Calculated properties

Crystal & Symmetry & Case & Method & Remark & Result & measured \\
\hline
MgHfCuZn & F-43m & - & r2SCAN & - & unit-cell parameter a 6.389 Å & - \\
γ-gallium monoselenide & - & Re_Ga (site 2 of 2), 12.5% Re-doped & HSE06 & doubtful: the moment doesn't fit the electron count, so bands are partly filled on this k-mesh & computed maximum gap around the Fermi energy 0.541 eV; computed highest occupied to lowest unoccupied eigenvalue gap 0.000 eV; total magnetization of the cell 1.778 μ_B; highest spin moment of any atom 1.383 μ_B & undoped GaSe (R3m): band gap = 2.1 eV (Photoluminescence) \\
Mg3Y3PtCuZn & P3 & neutral Mg interstitial, 27-atom cell & r2SCAN & - & DOS near EF (about ±0.4 eV) 0.632 states/eV per atom & - \\
rocksalt burnt lime & Fm-3m & Ir_Ca, substitution level 1/16 & DD-r²SCANH & - & computed maximum gap around the Fermi energy 4.397 eV; computed highest occupied to lowest unoccupied eigenvalue gap 4.397 eV; total magnetization of the cell 1 μ_B; highest spin moment of any atom 0.713 μ_B & undoped CaO (Fm-3m): band gap = 7.03 eV \\
BrHIY & R3m & two-dimensional structure, 2-layer-thick film & TASK & doubtful & CBM depth below vacuum 2.42 eV & - \\
Fe5GaIr2Ni4 & P1 & - & HSE06 & - & DOS near EF (about ±0.4 eV) 0.287 states/eV per atom; spin polarization around the Fermi energy -24.20 %; highest spin moment of any atom 3.369 μ_B & - \\
HgNaPbSb & F-43m & Sn_Sb, substitution level 1/8 & r2SCAN & - & computed highest occupied to lowest unoccupied eigenvalue gap 0.000 eV & - \\
Mg2Pd(101) slab & I4/mcm & slab thickness = 6.3 Å & r²SCAN+SOC & - & computed Eg 0.00 eV & - \\
BN & F-43m & Cd substituting for B, 1 in 27 & r2SCAN & - & total magnetization of the cell 1 μ_B; highest spin moment of any atom 0.128 μ_B & - \\
Al2Au4CaSc & R-3m & Si_Al, substitution level 1/8 & SOGGA & - & DOS near EF (about ±0.4 eV) 0.416 states/eV per atom & - \\
ordered Mg0.625Zn0.375O & R-3m & Cu_Mg (site 2 of 3), 20% Cu-doped & SCAN+rVV10 & - & total magnetization of the cell 1 μ_B; highest spin moment of any atom 0.664 μ_B & - \\
CdGa2SnO6 & C2/c & (001) surface, 5.5 Å film & PBEsol & - & CBM depth below vacuum 4.85 eV & - \\
NTiZr & C2/m & neutral V_Zr, 36 atoms per supercell & HSE06 & - & DOS near EF (about ±0.4 eV) 0.477 states/eV per atom & - \\
Ta3W5 & Im-3m & neutral N_i, 32-atom supercell, W-rich conditions & r2SCAN & - & E_f -0.62 eV & - \\
As3Ca3Mg6P2Sb & P31m & - & r²SCANh & - & volume per atom 23.5 Å³ per atom & - \\
Co2IrNi & P-6m2 & - & PET-OMat-S (machine-learned potential) & - & bulk modulus B 203 GPa & - \\
AlGaNP & Cm & neutral V_P (site 3 of 3), 36-atom simulation cell, with respect to the elemental phases & MACE-MPA-0 (machine-learned potential) & - & E_f 2.27 eV & - \\
aragonite CaCO3 & Pnma & (001) surface, 11.9 Å film & PET-OMat-S (machine-learned potential) & - & specific surface energy 0.59 J/m2 & CaCO3 (R-3c): surface energy = 0.23 J/m² (single crystal, 298 K) \\
beryllium monoxide(0001) slab & P6_3/m & slab thickness = 5.5 Å & HSE06 & - & computed Eg (direct) 7.498 eV & bulk BeO (P63mc): band gap = 10.4 eV \\
CsF2(001) slab & I4/mmm & slab thickness = 10.7 Å & r²SCAN+SOC & - & DOS near EF (about ±0.2 eV) 0.835 states/eV per atom & - \\
Ba3O9W2 & R-3c & - & r²SCANh & - & computed maximum gap around the Fermi energy 4.825 eV; computed highest occupied to lowest unoccupied eigenvalue gap 4.825 eV & - \\
FeCo4Cu3 & Pmmm & - & SevenNet-0 (machine-learned potential) & - & volume per atom 11.4 Å³ per atom & - \\
AlCu2FeO4(11-20) slab & P-3m1 & slab thickness = 5.6 Å & PBEsol+DMFT & - & computed Eg 2.36 eV & - \\
AuClI2Rb4 & P2/m & - & PBEsol & - & computed maximum gap around the Fermi energy 3.385 eV; computed highest occupied to lowest unoccupied eigenvalue gap 3.385 eV & - \\